Calculated properties

RuFe in Cmmm was studied in DFT-PBE, where its near-Fermi-level density of states (DOS, window half-width ≈ 0.2 eV) equals 1.277 states/eV per atom, its average band velocity magnitude at EF equals 3.623 10⁵ m/s, its spin polarisation in the vicinity of the Fermi level equals 5.88 % and its largest local magnetic moment (spin contribution) equals 2.652 μ_B.

PbLaScO4 in I4mm (+1.5% [001] uniaxial strain) was studied in DFT (r2SCAN), where its computed smallest direct gap equals 2.374 eV.

SmLaRh2Pt2 in Imm2 was studied in MACE-MPA-0 (machine-learned potential), where its formation energy per atom equals -0.92 eV atom⁻¹.

VW3 in Cmmm was studied in optB88-vdW, where its formation energy per atom equals -0.06 eV atom⁻¹.

SbB5N6 in R32 (on the lattice of AlB5N6) was studied in DFT (LDA) (remark: doubtful), where its near-Fermi-level density of states (DOS, window half-width ≈ 0.4 eV) equals 0.381 states/eV per atom.

Ta3Ge4Si2 in C2 (sheared by +1.5% between the [010] and [001] axes) was studied in LAK, where its near-Fermi-level density of states (DOS, window half-width ≈ 0.2 eV) equals 0.347 states/eV per atom.

VWN2 in Pmm2 (ε_biax = +2.4% in the (001) plane) was studied in DFT-PBE, where its computed Eg equals 0.00 eV.

Within DFT-PBE, RuNiSnSi in Pmn21 (ε_biax = +0.8% in the (100) plane) is found to have a V/N of 16.0 Å^3/atom.

Within PET-OMat-S+D3(BJ) (machine-learned potential), Li2TaNbO6 in R3 (ε_biax = -0.5% in the (0001) plane) is found to have a V/N of 11.0 Å^3/atom.

cubic perovskite BaRuO3 in Pm-3m (sheared by +0.75% between the [110] and [001] axes) was studied in DFT-PBEsol, where its net magnetic moment μ equals 0.25 μ_B/atom. As measured, unstrained BaRuO3 (3C cubic perovskite, Pm-3m) has a saturation moment per atom of 0.16 μB.

Ta3TiVC5 in I4mm was studied in DFT-PBE, where its V/N equals 10.7 Å^3/atom.

Zr2GeSiO8 in Cmmm was studied in DFT-PBE, where its effective mass of electrons equals 0.43 m_0.

Within PET-OMat-S (machine-learned potential), DyY in P-6m2 is found to have an elastic modulus C44 of 20.08 GPa, a Poisson's ratio from the Hill-averaged bulk and shear moduli of 0.263, a longitudinal acoustic velocity (polycrystalline average) of 3.117 km/s, a vt (polycrystal) of 1.767 km/s and a Debye temperature from elastic constants of 183.5 K.

Within DFT-PBE, LaGdCuO4 in I4mm (ε_biax = -1.5% in the (001) plane) is found to have a computed Eg of 0.00 eV. Experimentally, unstrained LaGdCuO4 (phase not stated) has an optical gap of 1.8 eV (single crystal, in the basal plane, 290 K, charge-transfer absorption peak position, excitonic, reflectivity).

TiTaW2Co12 in Amm2 (ε_biax = -1.5% in the (001) plane) was studied in PET-OMat-S (machine-learned potential), where its V/N equals 11.4 Å^3/atom.

ordered Hf0.75Zr0.25O2 in P-4m2 was studied in DFT-PBE, where its computed Eg equals 4.32 eV.

Within DFT (LDA), an ultrathin sheet of InNbS3 (in-plane εxx = εyy = +1.5%) (remark: doubtful) is found to have a near-Fermi-level density of states (DOS, window half-width ≈ 0.2 eV) of 0.377 states/eV per atom.

Within DFT-PBE, NiCuAl6 in P-6m2 is found to have a V/N of 15.3 Å^3/atom.

Within DFT (r2SCAN), Y2TaNbO8 in C2 (remark: doubtful: it includes the strain energy of another functional's geometry) is found to have a formation energy per atom of -3.50 eV atom⁻¹.

MgTe in P6422 was studied in DFT-PBE, where its computed smallest direct gap equals 1.764 eV. Measurements on MgTe (zincblende, F-43m) find a band gap of 3.4 eV (direct, low temperature).

Within DFT (r2SCAN), ordered Ge0.75Si0.25O2 in C2/m (uniaxially strained by +2% along [001], zero transverse strain) is found to have a mean nearest-neighbour (NN) spacing of 1.831 angstrom, a shortest Ge–neighbor distance in the first coordination shell of 1.858 angstrom and a maximum first-shell Ge–neighbour separation r_max of 1.940 angstrom.

BiSb3Te6 in R3m (-1.2% uniaxial strain along [1-100]) was studied in PBE+D3 (remark: doubtful: so small a gap may close between the k-points), where its computed Eg equals 0.03 eV. Experiment gives unstrained BiSb3Te6 (alloy, R-3m) a band gap of 0.17 eV (FTIR absorption edge).

Within DFT (LDA), LiFeNbO4 in Imma is found to have a V/N of 10.7 Å^3/atom.

SnSi5Ge6 in Cm (+1.2% [100] uniaxial strain) was studied in DFT-PBE, where its length of lattice vector a equals 13.53 angstrom, its lattice parameter b equals 4.029 angstrom, its unit-cell parameter c equals 11.42 angstrom, its density equals 4.108 g/cm³, its mean nearest-neighbour (NN) spacing equals 2.449 angstrom and its shortest Sn–neighbor distance in the first coordination shell equals 2.598 angstrom.